Computed values

Formula & Space group & Theory & Mean atomic volume [Å3/atom] & lab value \\
\hline
LiSrCuSe2 & Pnma & r2SCAN+rVV10 & 21 & - \\
W12ZnC11 & P-6m2 & r2SCAN & 11 & - \\
Th27As2O51 & I-4m2 & r2SCAN & 15 & - \\
KCu3Te2 & C2/m & r2SCAN+rVV10 & 23 & volume 23.66 Å³/atom (diffraction) \\